First-principles data

compound  space group  functional  atomic volume [A^3/atom]  observed
Lu8O11  Cc  r²SCAN  15  -
SrLa$_{2}$Y$_{2}$Al$_{2}$SiO$_{12}$  No. 142  HSE06  14  -
K$_{2}$SeO$_{3}$  No. 164  r²SCAN  19  -
Ag2InBSe4  I-4  r²SCAN  23  -
Y$_{6}$RuO$_{12}$  No. 148  r²SCAN  13  -
CsTeO$_{3}$F  No. 14  r²SCAN+rVV10  20  -
Cu2ZnSiS4  P21/m  r²SCAN+rVV10  18  Cu2ZnSiS4 (Pmn21): volume = 18.26 Å³/atom (296 K, diffraction)
Sr$_{2}$SnGe$_{3}$(PO$_{4}$)$_{6}$  No. 8  r²SCANh  12  -
MoHg$_{7}$P$_{13}$  No. 147  r²SCAN+rVV10  22  -
ScIn$_{2}$GaO$_{6}$  No. 33  r²SCAN  12  -
B35 CoSn  -  r²SCAN  17  -
AuGe$_{2}$  No. 205  r²SCAN  20  -